Calculated properties

LDA predicts that RuGa₃ (P4₂/mnm, #136) has a lattice parameter along the a axis of 6.392 Å, a c-axis length of 6.616 Å, a mass density of 7.625 g cm⁻³, an average nearest-neighbor distance of 2.418 Å and a minimum atomic pair distance r_min of 2.407 Å. In the lab, it shows a = 6.473, c = 6.706 Å (diffraction).
SevenNet-0+D3(BJ) (machine-learned potential) gives neutral antisite antimony on the indium sublattice (SbIn) in ordered In₀.₅Ga₀.₅Sb (P3m1, #156) (pure-element reservoirs, 36-atom supercell) an E_f of 0.72 eV.
AM05 predicts that GeSiCSn (P3m1, #156) has an electronic DOS in a window of about ±0.2 eV centered on the Fermi energy of 0.054 states/eV per atom.
PBE gives GaAl₂Sb₃(112̄0) (P3m1, #156) (6.6 Å thin film) an ionization potential (IP) of 4.80 eV.
PBEsol predicts that oxygen-site nitrogen (NO) (5-fold site) in Li₇BiO₆ (R3, #146) (1 of 12 replaced) has a lattice parameter along the a axis of 5.631 Å, a c-axis length of 15.17 Å, a mean dopant–neighbour distance over the 5 closest atoms of 2.089 Å and a lattice volume change on a per-atom basis of 1.476 %.
LDA gives ordered NiSe₀.₅S₀.₅(112̄0) (P6̄m2, #187) (5.4 Å thin film) an electronic DOS in a window of about ±0.2 eV centered on the Fermi energy of 0.798 states/eV per atom.
HSE06@PBE gives Al₅PAs₃Sb(0 1 0) (Cm, #8) (6.1 Å thin film) a calculated bandgap of 0.86 eV.
r2SCAN predicts that an isolated sheet of ordered FeSe₀.₅S₀.₅ (remark: doubtful) has a ΔEf of -0.17 eV per atom.
PBE predicts that a (112̄0)-oriented film of Al₄PAs₂Sb (around 8 Å in thickness, indices relative to the ordered structure's axes) has an electron affinity of 4.20 eV.
PBE gives aluminum-site cadmium (CdAl) in chalcopyrite copper aluminium ditelluride (1 of 8 replaced) a substitution energy of 0.52 eV.
PBEsol gives a neutral aluminum vacancy (VAl) in ordered Sc₀.₅Al₀.₅N (P3m1, #156) (36-atom supercell) a calculated maximum gap around the Fermi energy of 2.370 eV and a calculated gap between the highest occupied and lowest unoccupied levels of 0.196 eV.
LDA predicts that Nb3Co5Ni3 (Cm) has a net magnetic moment μ of 0.12 μB/atom.
vdW-DF-cx gives a neutral indium vacancy (VIn) (next to 4 P) in In₂Al₂P₃As (R3m, #160) (32-atom supercell) a maximum spin magnetic moment on a single atom of 0.557 μB.
PBEsol predicts that Ag substituting for Pt (next to 2 Au and 10 Pt) in Pt3Au (Cmmm) (8.33% Ag) has an electronic DOS in a window of about ±0.4 eV centered on the Fermi energy of 1.015 states/eV per atom.
SevenNet-l3i5+D3(BJ) (machine-learned potential) gives an isolated sheet of BiSbTe₃ (P2/m, #10) (2-layer) an energy of cleavage of 0.45 J m⁻².
r2SCAN+D3(BJ) predicts that an isolated sheet of WMoS₃Se (Cm, #8) (2-layer) has an energy of cleavage of 0.48 J m⁻².
PBEsol predicts that a (0001)-oriented film of tantalum digermanide (TaGe₂) (ca. 9 Å thick, outermost tantalum exchanged for tungsten) has an average nearest-neighbor distance of 2.576 Å, a thickness t measured between outermost atomic centres of 7.114 Å and a nearest-neighbor distance between a substituted site and the rest of the film of 2.489 Å.
PBEsol gives an isolated sheet of TiVTe₄ a work function of 4.75 eV.
HSE06 predicts that the (11-20) surface of NaInSe2 (R-3m) (7.9 Å film) has an ionization potential (IP) of 6.05 eV.
HSE06@PBE gives WZ gallium monoarsenide(101̄0) (13.7 Å thin film) an electron affinity of 3.71 eV. In experiments on GaAs (cubic, F-43m), the electron affinity is 4.07 eV.
LDA predicts that an isolated sheet of zirconium(IV) telluride (ZrTe₂) (P3̄m1, #164) (3-layer) has an energy of cleavage of 0.38 J m⁻².
LDA predicts that nitrogen-site selenium (SeN) in ordered Hf₀.₅Zr₀.₅N (P6̄m2, #187) (dopant: Se, 12.5%) has an electronic DOS in a window of about ±0.4 eV centered on the Fermi energy of 0.286 states/eV per atom.
TPSS gives the neutral carbon self-interstitial (Cᵢ) in TaSi₃C₄ (P3m1, #156) (pure-element reservoirs, 32-atom supercell) (remark: doubtful: it includes the strain energy of another functional's geometry) an E_f of 1.69 eV.
PBEsol+D3 predicts that an isolated sheet of tetradymite-type Sb₂SeTe₂ (2-layer) has an ionization potential (IP) of 4.82 eV.
PBEsol predicts that a neutral N interstitial in C15 CaAl2 (Fd-3m) (24-atom cell) has an electronic DOS in a window of about ±0.4 eV centered on the Fermi energy of 0.453 states/eV per atom.
HSEsol predicts that fluorite-type strontium difluoride has a calculated bandgap of 8.97 eV.
r2SCAN gives a neutral oxygen vacancy (VO) (4-fold site) in Sr₂HfSnO₆ (C2/m, #12) (30-atom supercell) a maximum host-atom displacement Δr_max of 0.424 Å.
PBEsol predicts that InGaAlN₃ (Cm, #8) has a directional harmonic mean hole mass ⟨1/mh*⟩⁻¹ of 0.492 m₀.
PBE predicts that InScS₃(101̄0) (P6₃/mmc, #194) (10.8 Å thin film) has a surface energy per unit area of 0.41 J m⁻².
LDA predicts that WGeSi(1 0 0) (I4mm, #107) (4.9 Å thin film) has a work function of 5.02 eV.
LDA gives AgCuF₄ (P2₁/c, #14) a ΔEf of -1.42 eV per atom.
PET-MAD-S 1.6 (machine-learned potential) gives barium-site yttrium (YBa) (site 2 of 2) in Ba₃P₄ (Cc, #9) (1 of 12 replaced) a substitution energy of 0.31 eV.